Computed values

1. Al4NPAs2 [P-42m]: GFN1-xTB (tight binding) V/N 18.9 Å^3/atom
2. farringtonite-type Co3P2O8: PBE+U ΔEf -2.18 eV/atom
3. Sb2SSeI2 [Pmn2_1]: PBE+D4 (remark: doubtful: it includes the strain energy of another functional's geometry) ΔEf -0.51 eV/atom
4. cuprous selenide [Pn-3m]: PBEsol V/N 22.6 Å^3/atom; vs measured: Cu2Se (F-43m): volume = 16.60 Å³/atom (diffraction)
5. Gd2Au2GaAs [P-6m2]: PBEsol density 11.18 g cm⁻³, ⟨dNN⟩ 2.737 Å, lattice parameter a 4.404 Å, length of lattice vector c 7.542 Å, average distance from the As site to its 3 nearest neighbors 2.543 Å
6. Rb3BrI2 [P4/mmm]: PBEsol low-frequency dielectric constant 8.4
7. Al2CS [P3m1]: PBEsol hole conductivity effective mass (directional harmonic mean) 0.530 m_0, G_VRH 59.44 GPa, Hill Young's modulus EH 147.7 GPa, c11 222.8 GPa, c12 69.22 GPa
8. AlInB2Sb4 [P-4m2], +1% (110) biaxial strain: PBE strain perpendicular to the (110) plane -0.996 %
9. InGaAs2 [P3m1]: PBEsol bulk modulus B0 60 GPa
10. Mo2SSe3 [P-3m1], ordered P-3m1 structure with 5% unlike-atom pairs: HSE06 (remark: doubtful: it includes the strain energy of another functional's geometry) total energy with respect to the P3m1-ordered phase 0.781 meV/atom
11. alpha-Ga2O3 [R-3c], +0.5% biaxial strain in the (0001) plane: PBE lattice parameter a 5.091 Å, length of lattice vector c 13.60 Å, density 6.120 g cm⁻³, ⟨dNN⟩ 1.960 Å, smallest first-neighbour distance of oxygen 1.960 Å, maximum first-shell O–neighbour separation r_max 2.113 Å; vs measured: unstrained Ga2O3 (α (corundum type), R-3c): a = 4.979, c = 13.429 Å (297 K, X-ray diffraction); unstrained Ga2O3 (α, R-3c): density = 6.44 g/cm³ (X-ray density)
12. PdNi [R-3m], +2% (0001) biaxial strain: LDA magnetic moment per atom 0.51 μB/atom
13. tetragonal NaNbO3 [P4/mbm], +2% biaxial strain in the (110) plane: HSE06@PBE computed lowest direct band-gap energy E_dir 3.629 eV; vs measured: unstrained NaNbO3 (Pbcm): smallest direct gap = 4.45 eV (295 K, spectroscopic ellipsometry)
14. HfZrSe4 [C2/m]: PET-OMat-S (machine-learned potential) (remark: doubtful: it includes the strain energy of another functional's geometry) ΔEf -1.33 eV/atom
15. BiGaS2Te [Imm2]: PBEsol V/N 30.8 Å^3/atom
16. SnGeO4 [P2_1/c], +1% (001) biaxial strain: HSE06@PBE computed bandgap 2.34 eV
17. RuCoNiSi6 [P3m1]: optB86b-vdW (remark: doubtful: it includes the strain energy of another functional's geometry) ΔEf -0.35 eV/atom
18. V2SiN [P4/mmm]: PBEsol (remark: not the ground state) magnetic moment per atom 0.04 μB/atom
19. LaAsP2 [C2/m]: r2SCAN electronic DOS in a window of about ±0.2 eV centered on the Fermi energy 0.407 states/eV per atom
20. half-Heusler HfNiSn [F-43m]: PBE softest optical mode frequency at q = 0 (negative if unstable) 164.7 cm⁻¹
21. germanium monoselenide, two-dimensional crystal, uniaxially strained by +1.5% along a shortest lattice vector: LDA computed lowest direct band-gap energy E_dir 0.867 eV
22. Li4PdCdAl2 [R3m]: PET-OMAD-S (machine-learned potential) bulk modulus B0 56 GPa
23. TiCrO3 [R32]: PBE maximum site-projected spin moment 2.096 Bohr magnetons
24. ZrNbTa2Si4 [Pmmm]: PBEsol ΔEf -0.39 eV/atom